DFT results

Ge2ZrNbO6 (space group Pmm2, no. 25) by SevenNet-l3i5 (machine-learned potential) -> lowest zone-center optical phonon frequency (negative if imaginary) -209.1 cm^-1
AgCuAl3 intermetallic (space group Cm, no. 8), ε_[100] = +0.8%, uniaxial by PBEsol -> calculated energy gap 0.00 eV
α-quartz SiO2, -1% (0001) biaxial strain by non-SCC DFTB (tight binding) -> mean atomic volume 12.1 Å^3/atom; vs observed: unstrained SiO2 (P3221): volume 12.55 Å³/atom (diffraction)
In2Ga3P3As2 (space group Cm, no. 8) by HSE06@PBE -> calculated Eg^dir 1.152 eV
MgZn2O3 (magnesium zinc oxide) (space group C2/m, no. 12), ε_[100] = +1.6%, uniaxial by PBE -> electron band mass 0.24 m_e
TaNb2VO10 (tantalum niobium vanadium oxide) (space group Pm, no. 6) by r2SCAN -> directionally averaged hole effective mass (harmonic mean) 2.658 m_e
ordered In0.5Al0.5P (space group R3m, no. 160), in the GaAlP2 lattice by PBE+D3 -> directionally averaged hole effective mass (harmonic mean) 0.298 m_e
Sr2MgWO6 (strontium magnesium tungsten oxide) (space group P4/mbm, no. 127) by PET-MAD-S 1.6 (machine-learned potential) -> mean atomic volume 12.7 Å^3/atom
MoZrTaTe6 (molybdenum zirconium tantalum telluride), 2D sheet by PBE -> net magnetic moment μ 0.03 μ_B/atom
Bi2RuFeO6 (bismuth ruthenium iron oxide) (space group R3, no. 146), +2% (0001) biaxial strain by PBEsol -> strain component in the direction normal to (0001) -3.324 %
B2 HfCo (space group Pm-3m) by PBE -> polycrystalline longitudinal sound velocity 4.291 km/s, polycrystalline transverse sound velocity 2.219 km/s, θD from elastic constants 295.0 K
ordered Sn0.5Si0.5O2 (space group P21, no. 4), ε_[001] = -1.5%, uniaxial by PBEsol (remark: doubtful) -> directionally averaged hole effective mass (harmonic mean) 5.834 m_e